{"compound": "BiCaO₃", "space_group": "No. 146", "system": "under 10 GPa pressure", "method": "PBEsol", "volume [Å³ per atom]": 13.4}
{"compound": "Hg3SSe2", "space_group": "P3m1", "system": "at 8 GPa", "method": "Stillinger-Weber (force field)", "volume [Å³ per atom]": 24.1}
{"compound": "C49 titanium disilicide", "space_group": "No. 63", "method": "PET-OMat-S (machine-learned potential)", "volume [Å³ per atom]": 14.4, "expt.": "TiSi2 (Fddd): volume = 14.14 Å³/atom (diffraction)"}
{"compound": "HfZnN₂", "space_group": "No. 166", "method": "r2SCAN", "volume [Å³ per atom]": 11.1}
{"compound": "Sr2Ga3Ge", "space_group": "Pmm2", "method": "PBEsol", "volume [Å³ per atom]": 24.5}
{"compound": "Mg3Sc", "space_group": "P63/mmc", "method": "rev-vdW-DF2", "remark": "doubtful: the cell isn't fully relaxed", "volume [Å³ per atom]": 23.1}
{"compound": "Mg2PtSi2", "space_group": "P4/mbm", "method": "r2SCAN", "volume [Å³ per atom]": 16.8}
{"compound": "ordered HfSi₀.₇₅Ge₀.₂₅", "space_group": "No. 6", "method": "PET-MAD-S 1.6 (machine-learned potential)", "volume [Å³ per atom]": 17.2}
{"compound": "InSc₄YN₆", "space_group": "No. 6", "method": "PBEsol", "volume [Å³ per atom]": 11.9}
{"compound": "LiMgAgTe2", "space_group": "I-4m2", "method": "LDA", "volume [Å³ per atom]": 26.3}
{"compound": "ZnGa2Se2Te2", "space_group": "P1", "method": "PBEsol", "volume [Å³ per atom]": 26.6}
{"compound": "ordered Hg₀.₅Zn₀.₅Se", "space_group": "No. 26", "method": "Stillinger-Weber (force field)", "volume [Å³ per atom]": 25.3}
{"compound": "NiCuLaP₂", "space_group": "No. 119", "method": "PBEsol", "volume [Å³ per atom]": 15.8}
{"compound": "CdCaOTe", "space_group": "No. 186", "method": "r2SCAN", "volume [Å³ per atom]": 23.8}
{"compound": "MgCdSSe", "space_group": "Pmm2", "system": "+0.8% biaxial strain in the (010) plane", "method": "r2SCAN", "volume [Å³ per atom]": 25.9}
{"compound": "iodine monobromide", "space_group": "No. 63", "method": "PBEsol+D3", "remark": "doubtful: it relaxed to a cell whose proportions differ from the given one's by over 8%", "volume [Å³ per atom]": 31.6}
{"compound": "BaNiSn3", "space_group": "I4mm", "method": "PBEsol", "volume [Å³ per atom]": 24.8}
{"compound": "IrAlCu2", "space_group": "P4mm", "method": "r2SCAN", "volume [Å³ per atom]": 12.6}
{"compound": "Al3BAs4", "space_group": "Pmm2", "method": "HSE06", "volume [Å³ per atom]": 20.4}
{"compound": "ordered MgSiP₀.₅Sb₀.₅As", "space_group": "No. 5", "method": "PBEsol", "volume [Å³ per atom]": 24.0}
{"compound": "SrRb₂O₂", "space_group": "No. 164", "method": "mBEEF", "volume [Å³ per atom]": 26.4}
{"compound": "Fe₇Pt₂", "space_group": "No. 162", "method": "EAM (force field)", "volume [Å³ per atom]": 11.9}
{"compound": "NbAu₃Se₂STe", "space_group": "No. 8", "method": "PBEsol", "volume [Å³ per atom]": 26.9}
{"compound": "InCu₄Sr", "space_group": "No. 216", "method": "r2SCAN", "volume [Å³ per atom]": 16.6}
{"compound": "LuBa₂O₃Cl", "space_group": "No. 129", "method": "r2SCAN", "volume [Å³ per atom]": 19.9}
{"compound": "GaMoAs", "space_group": "No. 129", "method": "PET-OMat-S (machine-learned potential)", "volume [Å³ per atom]": 16.1}
{"compound": "ordered In₀.₇₅Ga₀.₂₅P₀.₇₅Sb₀.₂₅", "space_group": "No. 160", "system": "+3% [11̄00] uniaxial strain", "method": "PBE0", "volume [Å³ per atom]": 26.8}
{"compound": "Al₂InNAs₂", "space_group": "No. 8", "method": "r²SCAN-L", "volume [Å³ per atom]": 19.4}
{"compound": "Ru₂TbB₂", "space_group": "No. 139", "method": "HSE12", "volume [Å³ per atom]": 14.8}
{"compound": "PdY₃Ba", "space_group": "No. 221", "method": "AM05", "volume [Å³ per atom]": 34.0}
{"compound": "TaVCN", "space_group": "No. 157", "method": "r2SCAN", "volume [Å³ per atom]": 10.7}
{"compound": "Ta₂PtS₄Se₂", "space_group": "No. 12", "method": "rVV10", "volume [Å³ per atom]": 21.0}